Computed values

When intermetallic BaMg2Bi2 (P-3m1, trigonal) is calculated with LDA, the bulk modulus is 40 GPa.
We ran PBEsol on gallium indium aluminum oxide (GaIn2AlO6) (R3, rhombohedral) and found that its hole mass (harmonic mean over directions) is 1.891 m_e, its shear modulus (Hill average) is 82.49 GPa, its Young's modulus (Hill average) is 216.7 GPa, its elastic constant C11 is 337.6 GPa and its elastic constant C12 is 157.4 GPa.
We ran PBEsol on Si2CGe (Pmn21, orthorhombic) and found that its lattice constant a is 3.381 Å, its lattice constant b is 7.146 Å, its lattice constant c is 4.867 Å, its density is 3.977 g/cm³, its mean distance to the nearest neighbour is 2.016 Å and its shortest distance from Si to its first shell of neighbours is 1.908 Å.
When tantalum niobium carbide (TaNb2C3) (P-3m1, trigonal) is calculated with PET-OMAD-S (machine-learned potential), the shear modulus (Hill average) is 140.6 GPa, the Young's modulus (Hill average) is 361.6 GPa, the elastic constant C11 is 462.1 GPa, the elastic constant C12 is 173.0 GPa, the elastic constant C13 is 211.8 GPa and the elastic constant C33 is 416.6 GPa.
When hcp Ag (P63/mmc) is calculated with r2SCAN, the lowest optical phonon at the zone centre (negative if imaginary) is 67.41 cm⁻¹.
When Hf5SiN8 (I-4, tetragonal) is calculated with PBE, the mean electron mass is 1.55 m_e.
We ran HSEsol on barium calcium titanium oxide (BaCaTi2O6) (Fm-3m, cubic) (+3% equibiaxial strain in (110), other strain components zero) and found that its computed smallest direct gap is 3.039 eV.
When HfTi3Si3Ge (Pm, monoclinic) is calculated with r2SCAN (remark: doubtful: it includes the strain energy of another functional's geometry), the energy of formation is -0.75 eV/atom.
When indium gallium antimonide (InGaSb2) (P3m1, trigonal) is calculated with PBE, the bulk modulus is 40 GPa.
When hafnium zirconium oxide (HfZrO4) (P-4m2, tetragonal) (ε_[110] = +1.6%, uniaxial) is calculated with PBE, the mean transverse strain is -0.299 %.
When indium aluminum phosphide (InAl2P3) (Pmm2, orthorhombic) is calculated with GFN1-xTB (tight binding), the volume is 23.0 Å³/atom.
When In4Ga2N3As3 (Cm, monoclinic) is calculated with PBEsol, the mean distance from the N site to its 4 nearest neighbours is 2.162 Å.
When c-HfO2 is calculated with PBEsol, the volume is 10.7 Å³/atom. Measurements on it find a volume of 11.15 Å³/atom (diffraction).
When LaSnScTiO6 (F-43m) is calculated with r2SCAN, the computed smallest direct gap is 2.849 eV.
We ran r2SCAN on MgZn3SeTe3 (P3m1, trigonal) (at a pressure of 3 GPa) and found that its lattice constant a is 4.208 Å, its lattice constant c is 13.94 Å, its density is 5.301 g/cm³, its mean distance to the nearest neighbour is 2.566 Å and its mean distance from the Mg site to its 4 nearest neighbours is 2.641 Å.
When Ge2N2O (Cmc21, orthorhombic) (ε_[001] = -1.5%, uniaxial) is calculated with MACE-MPA-0 (machine-learned potential), the volume is 14.0 Å³/atom. Experiment gives unstrained Ge2N2O (Cmc21) a volume of 13.68 Å³/atom (diffraction).
When hafnium zirconium nitride (HfZrN) (Cmmm, orthorhombic) (under biaxial strain of -2.4% in the (100) plane) is calculated with r2SCAN+rVV10, the computed band gap is 0.00 eV.
When Ta3NbCN3 (Cm, monoclinic) is calculated with PET-OMAD-S (machine-learned potential), the bulk modulus is 244 GPa.
We ran PET-MAD-S 1.6+D3(BJ) (machine-learned potential) on ZrPtGe (F-43m) and found that its shear modulus (Hill average) is 54.80 GPa, its Young's modulus (Hill average) is 146.6 GPa, its elastic constant C11 is 203.5 GPa, its elastic constant C12 is 123.2 GPa, its elastic constant C44 is 67.53 GPa and its Poisson's ratio (Hill average) is 0.337.
When Si7C (P-43m, cubic) (under biaxial strain of +0.8% in the (111) plane) is calculated with PET-OMat-S (machine-learned potential), the energy relative to the unstrained cell is 1.601 meV/atom and the mean in-plane stress, positive in tension is 1.834 GPa.
We ran PBEsol on a 2D form of hafnium zirconium titanium selenide (HfZrTiSe6) (strained +0.75% along both in-plane axes) and found that its ionization energy is 5.36 eV.
We ran PBE on intermetallic PdAuAl4 (R-3m, rhombohedral) (at a pressure of 2.5 GPa) and found that its lattice constant a is 4.205 Å, its lattice constant c is 20.73 Å, its density is 6.455 g/cm³, its mean distance to the nearest neighbour is 2.547 Å, its shortest distance from Al to its first shell of neighbours is 2.521 Å and its longest distance from Al to its first shell of neighbours is 2.970 Å.
When FeCoPdNi (Pmmm) is calculated with RPBE, the density of states within about 0.2 eV of the Fermi level is 0.668 states/eV per atom, the spin polarisation near the Fermi level is -58.56 % and the largest spin moment on one atom is 2.872 μB.
We ran LDA on BaAl4 (I4/mmm) (at 4 GPa) and found that its density of states within about 0.2 eV of the Fermi level is 0.263 states/eV per atom.